DFT results

rVV10 predicts that SeF$_{4}$ in P2$_{1}$, no. 4 (remark: doubtful) has an a-axis length of 5.294 Å and a lattice parameter c of 5.612 Å.

HISS gives MoRu$_{3}$Si$_{4}$ in R3, no. 146 a lowest optical phonon frequency at Γ (imaginary shown as negative) of 131.3 1/cm.

PET-MAD-S 1.6+D3(BJ) (machine-learned potential) predicts that cinnabar-phase CdTe (+1% uniaxial strain along [1-100]) (remark: without LO-TO splitting) has an ω$_{max}$(Γ) of 166 1/cm. Experimentally, unstrained CdTe (F-43m) has a highest zone-centre phonon of 141 cm⁻¹ (Raman scattering).

PBEsol gives In4Ga2P3As3 in P3m1 (at 1 GPa) (remark: doubtful: differences from other cells or methods may come from unequal k-meshes, smearings or other settings) a lowest optical phonon frequency at Γ (imaginary shown as negative) of 30.16 1/cm.